Computed values

Within r²SCANh, AgAuGa2S4 (Pbam) is found to have a calculated bandgap energy of 2.08 eV.

Within GGA-PBEsol, Mg5Al16O3 (I4/mmm) is found to have a net magnetic moment μ of 0.00 μB per atom.

Within r²SCAN, Ra2PbTiO6 (Amm2) is found to have a m*_DOS,e of 0.52 m_e, a hole density-of-states effective mass of 5.89 m_e, a minimum interband spacing to the next-higher band over near-edge electron states of 2.90 eV, a smallest principal value of the conduction-band effective mass tensor of 0.51 m_e, a m*e along the heaviest axis of 0.53 m_e and a splitting between the spin-up and spin-down conduction band minima of 0.00 eV.

Pt2ZnGa2 (P-3m1) was studied in r²SCAN, where its net magnetic moment μ equals 0.00 μB per atom.

PbBiMnO4 (P2_1/c) (temperature: 300) was studied in Boltzmann equation in PET-OMat, on a structure that the potential relaxed and DFT didn't, where its κC/(κP + κC) at 300 K (phonon BTE, ML potential) equals 29.04 %, its four-phonon scattering fraction for heat-carrying phonons at 300 K (BTE, MLIP) equals 10.3 %, its MLIP-BTE mean free path Λ50 at 50% thermal conductivity accumulation at 300 K equals 9.3 nm, its κL along a at 300 K (MLIP, BTE) equals 0.76 W m-1 K-1, its lattice thermal conductivity along the b axis at 300 K from the Boltzmann transport equation with a machine-learning potential equals 0.89 W m-1 K-1 and its phonon thermal conductivity along the c axis at 300 K from the BTE with an ML potential equals 1.36 W m-1 K-1.

Y2PaCo2 (C2/c) was studied in GGA-PBEsol, where its bulk modulus B0 equals 91 GPa.

Within Boltzmann equation in r²SCAN+rVV10, MoOS (R3m) (temperature: 300) is found to have a direction-averaged lattice thermal conductivity κL at 300 K from dispersion-corrected r2SCAN of 75.2 W m-1 K-1, a smallest principal value of the lattice thermal conductivity tensor at 300 K from the Boltzmann transport equation with r²SCAN of 3.75 W m-1 K-1, a r2SCAN Boltzmann-transport lattice thermal conductivity anisotropy (highest/lowest direction) at 300 K of 29.59, a mean relative spectral width of the phonon modes at 300 K from Boltzmann transport theory at the r²SCAN level of 0.30 % and a relative coherence contribution to the lattice thermal conductivity at 300 K (BTE, r2SCAN) of 0.04 %.

In experiments on BiI3 (R-3), the smallest direct gap is 1.96 eV (single crystal, spectroscopic ellipsometry). Within HSE, rhombohedral BiI3 (R-3) is found to have a calculated minimum direct band gap of 3.13 eV.